Calculated properties

formula  space group  system  experimental value  functional  remark  result
SrPb<sub>2</sub>As<sub>2</sub>  P-3m1  cell parameters taken from SrCa<sub>2</sub>As<sub>2</sub>  -  DFT (r2SCAN)  -  ⟨d<sub>NN</sub>⟩ 3.029 Å; Pb-site bond length averaged over the 4 nearest neighbours 3.052 Å
RuRhCo  P3m1  -  -  DFT (r2SCAN)  -  DOS within ~0.2 eV of E<sub>F</sub> 0.877 states/eV per atom; spin polarization near the Fermi level -8.65 %; maximum local spin moment 2.132 Bohr magnetons
Gd2SbO2  I4/mmm  -  -  PBEsol+SOC  -  DOS within ~0.2 eV of E<sub>F</sub> 0.151 states/eV per atom; maximum local spin moment 6.728 Bohr magnetons; max. abs. orbital moment on a single atom 0.025 Bohr magnetons
C<sub>6</sub>Cl<sub>2</sub>N<sub>2</sub>S<sub>4</sub>  P2<sub>1</sub>/c  -  -  r²SCAN+D3(BJ)  -  min. S–1NN distance 1.627 Å; maximum first-shell bond length around sulfur 1.731 Å
B<sub>4</sub>N<sub>2</sub>PSb  Cm  -3% equibiaxial strain in (100), other strain components zero  -  r²SCAN-L  -  DOS within ~0.2 eV of E<sub>F</sub> 0.108 states/eV per atom
PbS2  P63mc  -  -  DFT (LDA)  doubtful: the gap is so narrow that the bands may be crossed or inverted  computed E<sub>g</sub> (direct) 0.196 eV
TaPd2Au  I4/mmm  on the lattice of TaPd2Cu  -  DFT (PBEsol)  -  DOS within ~0.2 eV of E<sub>F</sub> 0.533 states/eV per atom; average electron speed at the Fermi level 3.904 10⁵ m/s; G<sub>VRH</sub> 120.0 GPa; modulus of elasticity (Hill average) 322.2 GPa; elastic modulus C<sub>11</sub> 432.5 GPa; elastic modulus C<sub>12</sub> 311.1 GPa
Zr<sub>3</sub>NbC<sub>2</sub>N<sub>2</sub>  R-3m  -  -  optPBE-vdW  -  E<sub>f</sub> -1.39 eV/atom
PdGa<sub>2</sub>F<sub>8</sub>  C2/m  -  -  PBEsol+DMFT  -  largest paramagnetic-state d-shell local moment at long times 1.885 Bohr magnetons; instantaneous d-shell moment (maximum over sites) 1.913 Bohr magnetons
NaMnO<sub>2</sub>  P-1  cell parameters taken from AgMnO<sub>2</sub>  -  PBEsol+DMFT  -  largest paramagnetic-state d-shell local moment at long times 3.871 Bohr magnetons; instantaneous d-shell moment (maximum over sites) 3.949 Bohr magnetons
AgLi<sub>2</sub>AsTe<sub>4</sub>  I-42m  cell parameters taken from AgCu<sub>2</sub>AsTe<sub>4</sub>  -  hybrid DFT (HSE06)  -  computed energy gap 0.91 eV
Ba<sub>3</sub>BiAs<sub>4</sub>  Immm  uniaxially strained by +0.75% along [001]  -  DFT (r2SCAN)  -  maximum first-shell bond length around arsenic 2.447 Å; ⟨ε<sub>⊥</sub>⟩ -0.224 %
WReSeS<sub>3</sub>  -  sheet  -  DFT (r2SCAN)  doubtful  vacuum work function 4.25 eV
CoSnNi6  P4/mmm  -  -  PBEsol+DMFT  -  largest paramagnetic-state d-shell local moment at long times 1.498 Bohr magnetons; instantaneous d-shell moment (maximum over sites) 1.831 Bohr magnetons
Sn<sub>3</sub>Si<sub>5</sub>C<sub>6</sub>Ge<sub>2</sub>  P3m1  -  -  r²SCAN+rVV10  -  V/N 14.9 Å^3/atom
KAgMnCl<sub>6</sub>  P312  -  -  hybrid DFT (HSE06)  doubtful  orientationally averaged effective hole mass (harmonic average) 3.512 m_0
C15H15N3O2  P-1  at 4 GPa  -  HSE06+D3(BJ)  -  computed E<sub>g</sub> (direct) 1.879 eV; orientationally averaged effective hole mass (harmonic average) 1.993 m_0
VPt2S3Se3  Cm  on the lattice of SnPt2S3Se3  -  DFT (LDA)  -  computed energy gap 0.00 eV
RbAmO<sub>2</sub>F<sub>2</sub>  R-3m  +2.25% equibiaxial strain in (11-20), other strain components zero  -  HSE12s  -  net spin moment 0.67 μB/atom
K<sub>3</sub>MnCl<sub>5</sub>  I4/mcm  nonmagnetic calculation  -  DFT (PBEsol)  -  energy relative to the FM-initialized state 3129 meV per Mn atom
NbSn<sub>3</sub>S<sub>3</sub>Se<sub>5</sub>  P3m1  under 1 GPa  -  r²SCAN+D3(BJ)  -  V/N 22.9 Å^3/atom
W<sub>2</sub>MoSe<sub>6</sub>  P-6m2  under 1.5 GPa  -  GFN1-xTB (tight binding)  -  computed energy gap 1.08 eV
Rb2Se5  C2/m  -  Rb2Se5 (P212121): volume 32.22 Å³/atom (diffraction)  DFT (PBEsol)  -  V/N 29.9 Å^3/atom
Y<sub>2</sub>Pt<sub>4</sub>ZnPb<sub>3</sub>  P-4m2  -  -  SevenNet-0 (machine-learned potential)  -  V/N 22.3 Å^3/atom
BeHg<sub>4</sub>Se<sub>5</sub>  I-4  +1.6% biaxial strain parallel to (100)  -  DFT (PBEsol)  -  energy difference ΔE with respect to the unstrained lattice 2.345 meV atom⁻¹; avg. in-plane stress (+ = tension) 0.927 GPa
Fe5IrSi2  P-4m2  -  -  DFT (PBEsol)  -  DOS within ~0.2 eV of E<sub>F</sub> 0.580 states/eV per atom; spin polarization near the Fermi level -2.25 %; maximum local spin moment 2.583 Bohr magnetons; magnetocrystalline anisotropy energy (MAE, easy axis positive) -0.184 meV atom⁻¹; magnetocrystalline anisotropy energy density (positive for an easy axis) -2.616 MJ/m³; orbital moment m<sub>orb</sub> of the most strongly magnetic element 0.033 Bohr magnetons
Y<sub>8</sub>C<sub>2</sub>BiPb<sub>3</sub>  Amm2  +0.8% biaxial strain parallel to (001)  -  PET-MAD-S 1.6 (machine-learned potential)  -  V/N 26.9 Å^3/atom
Mo2RuNiSi2  R3m  -  -  MACE-MPA-0 (machine-learned potential)  -  V/N 15.6 Å^3/atom
GeSn<sub>2</sub>Zn<sub>3</sub>O<sub>6</sub>  P4mm  under 2 GPa  -  DFT (LDA)  -  orientationally averaged effective hole mass (harmonic average) 0.941 m_0
Ta2WMo6  C2/m  -  -  EAM (force field)  -  G<sub>VRH</sub> 113.6 GPa; modulus of elasticity (Hill average) 297.4 GPa; Poisson's ratio (Hill) 0.309; longitudinal wave speed c<sub>L</sub> in a polycrystal 5.653 km s⁻¹; v<sub>t</sub> (polycrystal) 2.974 km s⁻¹; elastic Debye temperature θ<sub>D</sub> 392.0 K
ScTi<sub>5</sub>N<sub>6</sub>  C2/m  -  -  GFN1-xTB (tight binding)  without LO-TO splitting  highest phonon wavenumber at q = 0 (without LO–TO splitting) 396 1/cm
Cd<sub>2</sub>Zn<sub>2</sub>SSe<sub>3</sub>  R3m  -  -  HSE12s  -  computed energy gap 1.73 eV